formula  symmetry  system  theory  remark  result  experimental value
CuZnP  F4̄3m  -  DFT-HSE06  without LO-TO splitting  top zone-centre optical mode 213 cm^-1  -
Ba₂ZnTeO₆  Fm3̄m  -  r2SCAN, of the electrons alone, at long wavelengths  -  n 2.070; n_max − n_min 0.000  -
NaVO₃  Cm  -  DFT-HSE06  -  calculated direct band gap 3.33 eV  NaVO3 (C2/c): band gap 3.1 eV (powder, 295 K, diffuse reflectance)
LiSrN  Pnma  -  optB86b-vdW  -  calculated E_gap 0.77 eV  -
MgZn2TeO6  R3  -  r2SCAN, averaged at 300 K  -  direction-averaged hole mass 4.07 m₀  -
Lu₂(CN₂)Cl₄  C2/m  -  r2SCAN+D4  -  calculated E_gap 3.73 eV  -
ordered Na₀.₅Li₁.₅SO₄  P2₁  -  DFT-r2SCAN  -  ΔHf -2.01 eV per atom  -
YScAu  Pnma  -  PBEsol, at 300 K with vibrations  -  atomic volume at 300 K with phonon contributions (PBEsol) 23.24 Å3/atom  -
BiO(IO₃)  P2₁  -  DFT-r2SCAN  -  ΔHf -0.71 eV per atom  -
BaScO2(OH)  Pmc21  -  DFT-r2SCAN  -  ΔHf -2.84 eV per atom  -
LuPaPt₄  I4mm  -  DFT-r2SCAN  -  magnetization M 0.00 μB/atom  -
RbLiSe  P4/nmm  -  r2SCAN+rVV10  -  density 3.65 g/cm³; decomposition energy ΔEd (compound minus competing phases) -53 meV atom⁻¹; E_coh 3.11 eV per atom  -
HoScB₄  P6/mmm  -  DFT-r2SCAN  -  ΔHf -0.78 eV per atom  -
PdIn₂Te₃  R3̄m  -  DFT-r2SCAN  -  atomic volume 27.2 Å3/atom  -
BCN  Amm2  gap: HSE06, wavelength: 589, thickness: 500  r2SCAN with independent particles and HSE06's gap, where absorption reaches 1 per μm  -  optical absorption edge taken at α = 1 μm⁻¹ 1.47 eV  -
AgMoO₂(AsO₄)  Pna2₁  -  DFT-r2SCAN  -  density 5.05 g/cm³; decomposition energy ΔEd (compound minus competing phases) 0 meV atom⁻¹; E_coh 4.63 eV per atom  -